First-principles data

Calculations on elpasolite dicesium sodium yttrium hexachloride with LDA yield a formation energy per atom of -2.4 eV/atom. Measurements on it find a formation enthalpy of -2400 kJ/mol, or -2.5 eV/atom (ideal cryolite (elpasolite), cubic, single crystal, 298 K, solution calorimetry with thermochemical cycle).
Calculations on a Na atom occupying a Ca lattice site in hexagonal Ca2Mg3Ir [P63/mmc, No. 194] (1 in 12) with PET-MAD-S 1.6 (machine-learned potential) yield a substitution energy of 0.6 eV.